Calculated properties

Q: What does LAK give for Zr2CSb (space group P6_3/mmc)?
A: The volume is 18.6 Å³ per atom.

Task: estimate the PET-OMAD-S+D3(BJ) (machine-learned potential) result for ZrSe5 (space group Cmcm).
Answer: volume 23.5 Å³ per atom

Task: estimate the PET-MAD-S 1.6 (machine-learned potential) result for WMo2 (space group P-1).
Answer: volume 15.9 Å³ per atom

Task: estimate the LDA result for BaScSe2 (space group R-3m).
Answer: volume 25.0 Å³ per atom

Task: estimate the PET-OMAD-S (machine-learned potential) result for ZrHf3Sc (space group Cm).
Answer: volume 21.8 Å³ per atom

Task: estimate the LDA result for Ca3At2I4 (space group P-1).
Answer: volume 38.5 Å³ per atom

Q: What does PET-OMAD-S (machine-learned potential) give for MoAs2 (space group C2/m) (started as C2/m)?
A: The volume is 16.5 Å³ per atom.
Measurements on MoAs2 (C2) find a volume of 16.77 Å³/atom (diffraction).

Task: estimate the GGA-PBEsol result for TaW2MoSi8 (space group Cmmm).
Answer: volume 13.6 Å³ per atom

Q: What does MACE-MPA-0+D3(BJ) (machine-learned potential) give for rhombohedral ErOF?
A: The volume is 12.9 Å³ per atom.

Task: estimate the TM result for BiY2O2 (space group I4/mmm).
Answer: volume 19.9 Å³ per atom

Q: What does LDA give for AlB2-type HfB2 (space group P6/mmm)?
A: The volume is 9.5 Å³ per atom.
Experimentally, HfB2 (P6/mmm) has a volume of 9.90 Å³/atom (diffraction).

Task: estimate the HSE result for ordered Ga0.75Al0.25Sb0.5As0.5 (space group Fmm2).
Answer: volume 25.9 Å³ per atom

Q: What does MACE-MPA-0 (machine-learned potential) give for NaLiSO4 (space group I-4)?
A: The volume is 14.2 Å³ per atom.
In the lab, NaLiSO4 (P31c) shows a volume of 11.83 Å³/atom (296 K, diffraction).

Task: estimate the PET-OMAD-S (machine-learned potential) result for ordered Ga0.5Al1.5NAs (space group P3m1).
Answer: volume 16.2 Å³ per atom

Task: estimate the LDA result for InNiBa (space group P-6m2).
Answer: volume 26.2 Å³ per atom

Task: estimate the mBEEF result for Bi2O2S (space group Pnnm) (at 8 GPa).
Answer: volume 16.4 Å³ per atom